PBEsol predicts that As3PTh4 [Im-3m] has an atomic volume of 22.9 Å³ per atom.
PBEsol gives the (11-20) CdLiO2 surface [R-3m] (film thickness 6.4 Å) a specific surface energy of 0.99 J m-2.
PBE+D3 gives substitutional Se on the P site (next to 2 Al and 2 Ga) in Al3GaN2P2 [Pm] (1 of 8 replaced) (remark: doubtful) a total magnetic moment per cell of 0.019 μB and a maximum atom-resolved spin moment of 0.001 μB.
PBEsol predicts that the neutral P vacancy (site 3 of 5) in Al6AsP5 [Pm] (24 atoms per supercell) has a mean outward NN displacement Δr around the defect of -0.138 Å and a greatest distance moved by any host atom of 0.446 Å.
LDA predicts that substitutional Sn on the Hf site (4-fold site) in CHf4N2 [I-4m2] (1 of 20 replaced) has a D(E) averaged from about 0.4 eV below to about 0.4 eV above EF of 0.437 states/eV per atom.
PBEsol gives the (11-20) CoTe2Zn surface [R3m] (film thickness 6.2 Å) an electron work function of 4.91 eV.
CHGNet 0.3.0 (machine-learned potential) predicts that ilmenite-type lithium metaarsenate has an atomic volume of 10.1 Å³ per atom. Experiment gives it a volume of 9.48 Å³/atom (diffraction).
PBE predicts that Cu [Fm-3m] has a ν_VRH of 0.336, a polycrystalline longitudinal elastic wave velocity vl of 4.862 km/s, a polycrystalline transverse sound velocity of 2.416 km/s and an elastic Debye temperature θD of 352.7 K. In experiments on it, the Poisson's ratio is 0.35 (fcc, 293 K), the longitudinal speed of sound is 4600 m/s (293 K), the transverse speed of sound is 2325 m/s (298 K, annealed) and the Debye temperature is 315 K (3-layer polytype, calorimetric, Debye curve matched to heat capacity at half of 3R).
HSE06 gives a (010) slab of strontium chloride (SrCl2) (approximately 13 Å thick) a conduction band minimum below the vacuum level of 2.08 eV.
SevenNet-0 (machine-learned potential) predicts that substitutional Mg on the Ga site in AlGaP2 [P-4m2] (1 of 8 replaced) has an energy of substitution of 0.11 eV.
PBE predicts that the neutral Si vacancy (site 7 of 10) in GeSi10Sn [P1] (24 atoms per supercell) has a mean outward NN displacement Δr around the defect of -0.590 Å and a greatest distance moved by any host atom of 2.355 Å.
PBE gives the (110) AgSe surface [F-43m] (film thickness 4.2 Å) an average nearest-neighbor distance of 2.487 Å, a vertical distance between the film's topmost and bottommost nuclei of 2.469 Å and a shortest interatomic distance of 2.487 Å.
HSE06 predicts that the (110) NaCl-type barium sulfide surface (film thickness 15.7 Å) has an ionization potential of 4.38 eV. As measured, BaS (cubic, Fm-3m) has an ionisation energy of 4.9 eV (298 K, photoelectric threshold).
PBE gives a (010) slab of PdSn (~8 Å thick, outermost Pd replaced by Ag) a D(E) averaged from about 0.2 eV below to about 0.2 eV above EF of 0.426 states/eV per atom.
PBE0@PBE predicts that a (101) film of GeO2 (about 7 Å thick) has an ionization potential of 9.26 eV.
LDA gives the (10-10) hcp yttrium surface [P63/mmc] (film thickness 15.6 Å) (remark: doubtful: it includes the strain energy of another functional's geometry) a specific surface energy of 1.07 J m-2.
LDA gives a neutral Ge vacancy (site 2 of 2) in Ge3SiO8 [C2/m] (36-atom cell) (remark: doubtful: the moment doesn't fit the electron count, so bands are partly filled on this k-mesh) a total magnetic moment per cell of 3.416 μB and a maximum atom-resolved spin moment of 0.301 μB.
PBE+D3(BJ) gives a neutral Al vacancy in GaAl2As3 [Imm2] (30-atom cell) a calculated largest energy gap near the Fermi level of 1.188 eV and a calculated ε(lowest unoccupied) − ε(highest occupied) of 0.000 eV.
PBEsol predicts that CsCl-type InPd has a D(E) averaged from about 0.4 eV below to about 0.4 eV above EF of 0.343 states/eV per atom.
PBE0 gives the (11-20) CSc2Se surface [R3m] (film thickness 7.6 Å) a calculated bandgap of 2.39 eV.
PBEsol predicts that the (11-20) Fe3Mn surface [P-6m2] (film thickness 3.7 Å) (remark: doubtful) has an electron work function of 4.57 eV.
PBEsol predicts that In substituting for Ga in GaAl4N5 [R3m] (1 in 4) has a unit cell dimension a of 3.129 Å, a lattice parameter c of 38.37 Å, an average bond length at the dopant site (4 nearest neighbors) of 2.081 Å and a ΔV/V (per-atom volumes) of 1.731 %.
PBE gives the (111) facet of gold (Au) (film thickness 11.8 Å) an electron work function of 5.20 eV. In experiments on it, the work function is 5.31 eV (fcc, (111) face).
r2SCAN predicts that a neutral H interstitial in L12 Cu3Au [Pm-3m] (32-atom cell) has a greatest distance moved by any host atom of 0.033 Å.
HSE06@PBE gives the (10-10) 2H-germanium carbide surface (H-terminated 5.6 Å slab) a calculated bandgap of 3.95 eV.
RPBE+D3 gives the (110) facet of lithium gallate (LiGaO2) [P4/mmm] (film thickness 6.4 Å) (remark: doubtful: it includes the strain energy of another functional's geometry) a specific surface energy of 0.77 J m-2.
SevenNet-0+D3(BJ) (machine-learned potential) gives the neutral O vacancy in GaO6Sc3 [R-3] (supercell size: 40 atoms, reference: pure elements) an E_f of 6.18 eV.
r2SCAN predicts that CSiSnTi [P3m1] has a magnetization M of 0.37 Bohr magnetons per atom.
r2SCAN predicts that the neutral Sb vacancy (site 3 of 3) in a sheet of BiSb3Se4Te2 (supercell size: 20 atoms, reference: pure elements) has an E_f of 2.10 eV.
HSEsol predicts that chalcopyrite magnesium silicon arsenide has a calculated bandgap of 1.72 eV. Experiment gives it an optical gap of 1.83 eV (at an unstated temperature).
LDA+U gives substitutional Se on the Cl site in vanadium(III) oxychloride (VOCl) [Pmmn] (+1.5% equibiaxial strain parallel to (001), Se doping level 25%) a total magnetic moment per cell of 7 μB.
LDA gives P substituting for S (site 1 of 3) in TaMoS3Se [P3m1] (1 in 12) a D(E) averaged from about 0.4 eV below to about 0.4 eV above EF of 0.355 states/eV per atom.